DFT results

Q: What does r2SCAN give for CoCu2Ni (No. 156)?
A: The magnetic moment is 0.62 μB per atom.

Q: What does WC give for spinel CdCr2Se4 (Fd-3m) (+2% uniaxial strain along [111], other dimensions held)?
A: The magnetic moment is 0.86 μB per atom.
As measured, unstrained CdCr2Se4 (Fd-3m) has a saturation moment per atom of 0.8571 μB (powder, SQUID magnetometry at low temperature).